Computed values

With DFT (PBE), we obtain for Mg$_{Si}$ (site 3 of 8) in GeSi$_{2}$ in Cm, #8 (x_Mg = 6.25%) an a of 20.56 Å, a b lattice parameter of 3.917 Å, a c lattice constant of 6.548 Å, a mean dopant–neighbour distance over the 4 closest atoms of 2.599 Å and a volume change per atom of 2.139 %.
With DFT (PBEsol), we obtain for Ta$_{2}$Nb$_{3}$CN$_{4}$(110) surface in I4/mmm, #139 (6.6-Å-thick slab) a calculated electronic band gap of 0.00 eV.
With WC, we obtain for zinc-blende AlP in F-43m a Voigt–Reuss–Hill shear modulus of 45.49 GPa, a VRH-averaged elastic modulus E of 115.6 GPa, a c$_{11}$ of 125.2 GPa, a c$_{12}$ of 63.56 GPa, a c$_{44}$ of 59.05 GPa and a ν (Hill average) of 0.271.
With r2SCAN+rVV10, we obtain for NbVO$_{5}$(010) surface in Cm, #8 (9.2-Å-thick slab) a CBM depth below vacuum of 4.95 eV.
With WC, we obtain for a 2D form of W$_{3}$MoS$_{7}$Te in Cm, #8 (2 ML) (remark: doubtful) a CBM depth below vacuum of 3.72 eV.
With DFT (PBEsol), we obtain for layered LiMoO$_{2}$(11$\bar{2}$0) surface in R$\bar{3}$m, #166 (5.5-Å-thick slab) a specific surface energy of 1.54 J/m^2.
Calculations on In$_{2}$PAs(11$\bar{2}$0) surface in P3m1, #156 (8.4-Å-thick slab) with DFT (PBEsol) yield a calculated minimum direct band gap of 1.309 eV.
Calculations on Cl$_{S}$ (site 2 of 6) in NbMoS$_{3}$Se in P3m1, #156 (x_Cl = 5.56%) with PBE+D3(BJ) yield a near-Fermi-level density of states (DOS, window half-width ≈ 0.4 eV) of 0.479 states/eV per atom.
With DFT-LDA, we obtain for Cu3Au-type PtNi$_{3}$(111) surface (8.4-Å-thick slab) a net spin moment of 0.58 μB/atom.
Calculations on Ba$_{2}$TiSnO$_{6}$ in P4/mmm, #123 with DFT (PBE) yield a mean atomic volume of 13.8 Å³ per atom.
With DFT (PBE), we obtain for TaWMo in Fmm2 an E$_{f}$ of -0.08 eV atom⁻¹.
With HSE06@PBE, we obtain for MgZnTe$_{2}$(11$\bar{2}$0) surface in R3m, #160 (6.6-Å-thick slab) a calculated electronic band gap of 2.57 eV.
Calculations on Sc$_{2}$PCl$_{3}$ in P4/mmm, #123 with DFT (PBE) (remark: doubtful) yield a near-Fermi-level density of states (DOS, window half-width ≈ 0.4 eV) of 0.289 states/eV per atom.
Calculations on Pt$_{Si}^{×}$ in tetragonal Pt$_{2}$Si (24-atom host supercell, Pt-rich regime) with DFT (PBEsol) yield a ΔE$_{f}$ of 1.61 eV.
Calculations on a 2D form of tetradymite-type Bi$_{2}$Se$_{2}$Te (2 ML) with HSE06@PBE yield a calculated minimum direct band gap of 1.162 eV. When bulk Bi2Se2Te (alloy, R-3m) is measured, the band gap is 0.25 eV (ARPES at 10-80 K).
Calculations on Ga$_{2}$Al$_{3}$As$_{5}$(11$\bar{2}$0) surface in Cm, #8 (6.0-Å-thick slab) with DFT (r2SCAN) yield a CBM depth below vacuum of 4.89 eV.